Computed values

Experiment gives bulk AgGaS2 (I-42d) a band gap of 2.62 eV (298 K). Within HSE06@PBE, the tetragonal silver gallium sulfide(110) surface (4.1 Å film) is found to have a calculated band gap E$_{g}$ of 3.52 eV. the GaAl$_{2}$As$_{3}$(010) surface (#44) (12.2 Å film) was studied in HSE06@PBE, where its calculated band gap E$_{g}$ equals 1.71 eV. Experiment gives WMoS4 (alloy, P63/mmc) a band gap of 2.2 eV (1 layer, 300 K, scanning tunnelling spectroscopy). A sheet of WMoS4 (Cm) (1 layer) was studied in r2SCAN+D3(BJ), where its calculated band gap E$_{g}$ equals 1.84 eV. Within r²SCAN, the W$_{3}$GeSi$_{5}$(010) surface (#42) (13.8 Å film) is found to have a calculated band gap E$_{g}$ of 0.00 eV. the Ta$_{4}$WTiC$_{6}$(010) surface (#12) (4.7 Å film) was studied in r2SCAN+rVV10, where its calculated band gap E$_{g}$ equals 0.00 eV. In experiments on bulk CuGaO2 (R-3m), the band gap is 2.55 eV (powder, optical absorption). Within r2SCAN+D4, the (11-20) surface of delafossite CuGaO2 (R-3m) (7.4 Å film) is found to have a calculated band gap E$_{g}$ of 0.93 eV. Experiment gives SnO2 (P42/mnm) an optical gap of 3.63 eV (powder, diffuse reflectance). cassiterite (tin dioxide) was studied in GGA-PBEsol, where its calculated band gap E$_{g}$ equals 0.92 eV. In experiments on bulk SiO2 (P42/mnm), the optical gap is 8.75 eV (single crystal, 290 K, optical absorption threshold). The (100) surface of stishovite (SiO2) (P42/mnm) (6.3 Å film) was studied in HSE06@PBE, where its calculated band gap E$_{g}$ equals 6.46 eV. NaAu$_{2}$CdGe$_{2}$ (#44) was studied in GGA-PBEsol, where its calculated band gap E$_{g}$ equals 0.00 eV. Within HSE06, ordered AlAs$_{0.5}$Sb$_{0.5}$ (#160) is found to have a calculated band gap E$_{g}$ of 1.12 eV. In the lab, bulk Li (bcc, Im-3m) shows a band gap of 0 eV (a metal, no gap). the body-centered cubic lithium(110) surface (9.7 Å film) was studied in PBE+D3(BJ), where its calculated band gap E$_{g}$ equals 0.00 eV. Within HSE06@PBE, ordered AlP$_{0.5}$As$_{0.5}$ (#160) is found to have a calculated band gap E$_{g}$ of 2.07 eV. Within HSE06, a two-dimensional (2D) nanosheet of CrPt$_{3}$Se$_{8}$ (#10) (1 layer) is found to have a calculated band gap E$_{g}$ of 0.00 eV. Within HSE06, Pb$_{3}$Sn$_{2}$SeTe$_{4}$ (#107) is found to have a calculated band gap E$_{g}$ of 0.27 eV. Within HSE06@PBE, a two-dimensional (2D) nanosheet of BiSbSeTe$_{2}$ (#12) (2 layers) is found to have a calculated band gap E$_{g}$ of 0.69 eV. Pb$_{5}$CdTe$_{6}$ (#12) was studied in rSCAN, where its calculated band gap E$_{g}$ equals 0.56 eV. Within GGA-PBE, a (100) surface slab of TiIrO$_{4}$ (about 10 Å thick ({110} on the underlying tetragonal axes), with S for the outermost O) is found to have a calculated band gap E$_{g}$ of 0.00 eV. the InGaAlN$_{3}$(11$\bar{2}$0) surface (#156) (8.1 Å film) was studied in GGA-PBEsol, where its calculated band gap E$_{g}$ equals 0.96 eV. Within r²SCAN, the Nb$_{2}$W$_{3}$Mo$_{2}$(001) surface (#12) (14.0 Å film) is found to have a calculated band gap E$_{g}$ of 0.00 eV. A (111) surface slab of cobalt (Co) (about 8 Å thick, with Ag for the outermost Co) was studied in GGA-PBEsol, where its calculated band gap E$_{g}$ equals 0.00 eV. When bulk VOCl (Pmmn) is measured, the band gap is 2.0 eV. A two-dimensional (2D) nanosheet of vanadium(III) oxychloride (VOCl) (#59) (1 layer) was studied in r2SCAN+rVV10, where its calculated band gap E$_{g}$ equals 0.16 eV. BaCuSbF (#129) was studied in PBEsol+D3(BJ), where its calculated band gap E$_{g}$ equals 0.00 eV. Within HSE06, the Cd$_{2}$HgSeTe$_{2}$(11$\bar{2}$0) surface (#156) (4.5 Å film) is found to have a calculated band gap E$_{g}$ of 2.45 eV. Within AM05, PbFBr (#129) is found to have a calculated band gap E$_{g}$ of 2.53 eV.